First-principles data

Crystal & Symmetry & Method & Result & lab value \\
\hline
ilmenite NiTiO3 & R-3 & PBEsol+U, on the crystal relaxed again in that & highest phonon at Γ with LO-TO splitting 760 cm⁻¹ & - \\
AlBr3 & P21/c & vdW-DF-cx & formation energy -1.07 eV/atom & formation enthalpy -511 kJ/mol, or -1.32 eV/atom (298 K) \\
antifluorite K$_{2}$S & - & optB88-vdW & lattice constant a 7.355 Å & a = 7.39 Å (fluorite, X-ray diffraction) \\
magnesite (MgCO$_{3}$) & R-3c, No. 167 & PBE+D3 & volume 9.4 Å³/atom & volume 9.31 Å³/atom (297 K, diffraction) \\